DFT results

Calculations on orthorhombic ZnHoCsSe3 (Cmcm) with r²SCAN+rVV10 yield a formation energy per atom of -1.67 eV atom⁻¹.

With r²SCAN+rVV10, we obtain for tetragonal Th5PSe4 (I4/mmm) a d_NN(Th–P) of 2.85 angstrom and a d_NN(Th–Se) of 2.95 angstrom.

Calculations on monoclinic PbLiKSe2 (C2/m) with r²SCAN+rVV10 yield an electric field gradient V_zz at K of -1.19 ×10²¹ V/m², an EFG asymmetry parameter η at the K site of 0.58, a magnitude of e²qQ/h at the K site of 1.74 MHz, a highest zero-field quadrupole resonance frequency of the K nuclei of 0.918 MHz, an electric field gradient V_zz at Li of -0.046 ×10²¹ V/m² and an EFG asymmetry parameter η at the Li site of 0.59.

Calculations on Na2Li2PaSe4 (C2/m) with r²SCAN yield an electron effective mass m_e* along the b direction of 3.1 m₀, an electron effective mass along a direction 5° from [001] of 4.9 m₀ and an electron effective mass m* along a direction tilted 5° from the reciprocal axis a* of 20 m₀.

Calculations on monoclinic C12H8MoN2O4Zn (P21/m) with r²SCAN+rVV10 yield a ⟨q_Bader⟩(N) of -1.35 e, a ⟨q_Bader⟩(H) of 0.10 e, a ⟨q_Bader⟩(Zn) of 1.39 e, a ⟨q_Bader⟩(Mo) of 2.70 e, a ⟨q_Bader⟩(C) of 0.17 e and a ⟨q_Bader⟩(O) of -1.07 e.

With r²SCAN+rVV10, we obtain for RbAgCrTe3 (P21/m) an electric field gradient V_zz at Rb of -2.28 ×10²¹ V/m², an EFG asymmetry parameter η at the Rb site of 0.84, a magnitude of e²qQ/h at the Rb site of 7.36 MHz, a highest zero-field quadrupole resonance frequency of the Rb nuclei of 4.09 MHz, an electric field gradient V_zz at Ag of -3.83 ×10²¹ V/m² and an EFG asymmetry parameter η at the Ag site of 0.28.

With r²SCAN, we obtain for rhombohedral Ni3Mg2P (R-3m) an imaginary dielectric function ε_2 (interband only) at 0.5 eV of 41, an imaginary dielectric function ε_2 (interband only) at 0.75 eV of 43, an imaginary dielectric function ε_2 (interband only) at 1 eV of 36, an imaginary dielectric function ε_2 (interband only) at 1.25 eV of 31, an imaginary dielectric function ε_2 (interband only) at 1.5 eV of 24 and an imaginary dielectric function ε_2 (interband only) at 2 eV of 17.

With HSE, we obtain for monoclinic C9H3N3 (C2/c) a calculated minimum direct band gap of 4.11 eV and a calculated E_g^SOC of 4.11 eV.

With r²SCAN+U, we obtain for tetragonal CoBa2KO4 (I4/mmm) an electron effective mass m_n* (density of states) of 28 m₀, a N_C (300 K) of 3.6e+21 cm^-3, an energy distance to the next-lowest conduction band with the same spin orientation of 0.00 eV, a hole effective mass of 3.8 m₀, a valence-band density-of-states effective mass of 3.2 m₀ and a N_v at 300 K of 1.4e+20 cm^-3.

With r²SCAN, we obtain for tetragonal GaMoHf2 (P4/mmm) a reflectance at 450 nm of 52 %, a reflectance at 550 nm of 48 %, a reflectance at 633 nm of 47 % and a reflectance at 650 nm of 47 %.

With r²SCAN, we obtain for La5Rh2Ga5 (C2/m) a real part of the dielectric constant at a wavelength of 633 nm of -3.1 and an imaginary relative permittivity (2nk) at 633 nm of 17.

With r²SCAN, we obtain for orthorhombic IrCo5Fe6 (Immm) a Fe 3d PDOS per atom integrated over occupied states of 6.6, a centroid of the occupied Fe 3d PDOS (E_F = 0) of -3.69 eV, a Co 3d PDOS per atom integrated over occupied states of 7.8, a centroid of the occupied Co 3d PDOS (E_F = 0) of -3.03 eV, an Ir 5d PDOS per atom integrated over occupied states of 8.2 and a centroid of the occupied Ir 5d PDOS (E_F = 0) of -3.72 eV.

Calculations on triclinic C9H11Br2NO2 (P-1) with r²SCAN+rVV10 yield a C 2p PDOS per atom integrated over occupied states of 2.6, an occupied C 2p band center relative to the valence band maximum of -5.14 eV, a H 1s PDOS per atom integrated over occupied states of 0.6, an occupied H 1s band center relative to the valence band maximum of -5.23 eV, an O 2p PDOS per atom integrated over occupied states of 4.6 and an occupied O 2p band center relative to the valence band maximum of -4.08 eV.

With r²SCAN+rVV10, we obtain for trigonal CdBrCl (P3m1) an electron effective mass m_n* (density of states) of 0.33 m₀, a N_C (300 K) of 4.8e+18 cm^-3, an energy separation to the next conduction band of 2.58 eV, a hole effective mass of 1.8 m₀, a valence-band density-of-states effective mass of 5.0 m₀ and a N_v at 300 K of 2.8e+20 cm^-3.

With r²SCAN+rVV10, we obtain for SrMgAsBr (R-3m) an energy above the convex hull of 28 meV atom⁻¹, an E_coh of 3.68 eV atom⁻¹ and a theoretical density of 3.84 g/cm^3.

Calculations on monoclinic Ti2P2O12S (Cc) with r²SCAN yield an electron effective mass m_n* (density of states) of 12 m₀, a N_C (300 K) of 1e+21 cm^-3, an energy separation to the next conduction band of 0.00 eV, a hole effective mass of 3.6 m₀, a valence-band density-of-states effective mass of 3.7 m₀ and a N_v at 300 K of 1.8e+20 cm^-3.

Calculations on Pd6BiSb (P4/mmm) with r²SCAN yield a ⟨q_Bader⟩(Pd) of -0.21 e, a ⟨q_Bader⟩(Bi) of 0.65 e and a ⟨q_Bader⟩(Sb) of 0.59 e.

Calculations on tetragonal Cu4Y5La (P4/mmm) with r²SCAN yield a shear modulus G of 30.9 GPa, a Young's modulus E of 78.4 GPa, a ν of 0.27, a theoretical density of 5.86 g/cm^3, a hydrostatic bulk modulus of 56.5 GPa and a Ranganathan–Ostoja-Starzewski anisotropy index of 0.02.

With r²SCAN + spin-orbit coupling, we obtain for rhombohedral zinc(II) oxide (R3m) a spin-splitting energy ΔE (VB) of 0.00 meV and a conduction band spin-splitting energy of 0.00 meV.

Calculations on tetragonal Zr2YbH7 (I4mm) with r²SCAN yield a volume-normalized absorption cross section of a small nanosphere in water (400–700 nm) of 22 μm²/μm³ and a volume-normalized absorption cross section of a small nanosphere in water (700–1350 nm) of 8.3 μm²/μm³.

Calculations on monoclinic Au5Ge2Sb2 (C2/m) with r²SCAN yield a plasma frequency ω_p of 4.78 eV, a v_F,rms of 6.80 ×10⁵ m/s, a ρλ of 15.6 ×10⁻¹⁶ Ω m², a minimum plasma frequency of 3.56 eV, an ω_p,max of 5.30 eV and a ρλ product along the best axis of 12.9 ×10⁻¹⁶ Ω m².

Calculations on hexagonal Bi3Ti2Zr3 (P63/mcm) with r²SCAN yield a DOS at E_F with SOC of 0.86 per eV per atom.

With r²SCAN, we obtain for La3Ag2Ga3 (Cmcm) an imaginary dielectric function ε_2 (interband only) at 0.5 eV of 58, an imaginary dielectric function ε_2 (interband only) at 0.75 eV of 42, an imaginary dielectric function ε_2 (interband only) at 1 eV of 36, an imaginary dielectric function ε_2 (interband only) at 1.25 eV of 26, an imaginary dielectric function ε_2 (interband only) at 1.5 eV of 22 and an imaginary dielectric function ε_2 (interband only) at 2 eV of 19.

Calculations on tetragonal Al3Zn4MgBa2 (P-4m2) with r²SCAN yield a DOS at E_F of 0.45 per eV per atom.

Calculations on monoclinic YCa5 (Cm) with r²SCAN yield a volume of 41.1 Å³/atom.

Calculations on BaPt2SnSb (P21/m) with r²SCAN yield an electric field gradient V_zz at Sb of 5.72 ×10²¹ V/m², an EFG asymmetry parameter η at the Sb site of 0.09, a magnitude of e²qQ/h at the Sb site of 75.1 MHz and a highest zero-field quadrupole resonance frequency of the Sb nuclei of 22.5 MHz.

In the lab, NdCo2B2 (P-1) shows a volume of 12.69 Å³/atom (300 K, diffraction). With r²SCAN, we obtain for NdCo2B2 (I4/mmm) a volume of 12.6 Å³/atom.

With r²SCAN+rVV10, we obtain for orthorhombic Pa2Fr2S5 (Cmce) a net spin moment of 0.22 μB per atom.

Calculations on monoclinic C13H10FNO4S (Pc) with r²SCAN+rVV10 yield a calculated electronic band gap of 2.89 eV.

With HSE, we obtain for hexagonal vanadium monosulfide (P63/mmc) a calculated electronic band gap of 2.67 eV.

Calculations on hexagonal MnLa4OS6 (P63mc) with r²SCAN yield a magnitude of e²qQ/h at the O site of 0.542 MHz and a highest zero-field quadrupole resonance frequency of the O nuclei of 0.163 MHz.

Experimentally, La3TaO7 (orthorhombic weberite, Cmcm) has a band gap of 4.6 eV. With HSE, we obtain for La3TaO7 (P-1) a calculated electronic band gap of 5.16 eV.